Pb2O(SeO4) [C2/m] | r²SCAN | net spin moment 0.00 μ_B/atom
LaCo2As2 [I4/mmm] | r²SCAN | net spin moment 0.40 μ_B/atom [measured: saturation moment per atom 0.2 μB (single crystal, 2 K, magnetization against field)]
FeTeSe [P213] | r²SCAN | net spin moment 0.00 μ_B/atom
CsCd4S4Br [P3m1] | r²SCAN | net spin moment 0.00 μ_B/atom
CsBiO2 [P21/c] | r²SCAN | net spin moment 0.00 μ_B/atom
H3IO2 [Cm] | r2SCAN+D4 | net spin moment 0.00 μ_B/atom
HfSbNS [P21/m] | GGA-PBE | net spin moment 0.00 μ_B/atom
Li2EuBe2Ge2 [R-3m] | r2SCAN+rVV10 (remark: the magnetic order is undecided) | net spin moment 1.01 μ_B/atom
CsPb2GaO6 [C2/m] | r2SCAN+rVV10 | net spin moment 0.00 μ_B/atom
Sr4Ti3O10 [I4/mmm] | GGA-PBE | net spin moment 0.00 μ_B/atom
Cs2Sr2(O2)3 [P63/m] | r²SCAN | net spin moment 0.00 μ_B/atom
Pb2TeO6 [P312] | r²SCAN | net spin moment 0.00 μ_B/atom